We ran r²SCAN on ThCr2Si2-type Pd$_2$BaAs$_2$ and found that its V/N is 21.3 Å3/atom.

When the lanthanum beryllium germanide LaBeGe in P$\bar{6}$m2 is calculated with r²SCAN, the V/N is 20.9 Å3/atom.

When the rubidium thallium fluoride RbTlF$_4$ in Pbcm is calculated with r²SCAN, the V/N is 18.1 Å3/atom.

When the yttrium aluminum hydride YAlH$_6$ in R$\bar{3}$m is calculated with r2SCAN+rVV10, the V/N is 8.4 Å3/atom.

We ran r²SCAN on Zr$_3$P$_2$Te in R$\bar{3}$m and found that its V/N is 20.5 Å3/atom.

We ran r2SCAN+rVV10 on KNbCl6 in F-43m and found that its V/N is 29.1 Å3/atom.

When KPS$_2$ in C2/c is calculated with HSE06+D3, the V/N is 27.2 Å3/atom.

Experiment gives CuS (P63/mmc) a volume of 17.04 Å³/atom (diffraction). We ran r2SCAN+rVV10 on CuS in P-3m1 and found that its V/N is 16.6 Å3/atom.

We ran r2SCAN+rVV10 on YSc$_3$B$_4$O$_{12}$ in R32 and found that its V/N is 10.7 Å3/atom.

We ran r2SCAN+rVV10 on the beryllium aluminum boride BeAlB$_2$ in Cmcm and found that its V/N is 8.3 Å3/atom.

When Al$_2$ZnGeN$_4$ in I$\bar{4}$2m is calculated with r2SCAN+rVV10, the V/N is 10.8 Å3/atom.

Experiment gives CuPtAsS2 (Cmc21) a volume of 17.45 Å³/atom (diffraction). When CuPtAsS2 in Cmc21 is calculated with r2SCAN+rVV10, the V/N is 17.3 Å3/atom.

When LuK$_2$SbSe$_4$ in P2/m is calculated with r2SCAN+rVV10, the V/N is 28.1 Å3/atom.

We ran r²SCAN on HgSrSbH in P3m1 and found that its V/N is 24.0 Å3/atom.

We ran r²SCAN on the scandium palladium hydride ScPd$_5$H$_4$ in Cmmm and found that its V/N is 10.3 Å3/atom.

When the calcium mercury arsenide Ca$_2$HgAs$_2$ in Cmc2$_1$ is calculated with HSE, the V/N is 25.5 Å3/atom.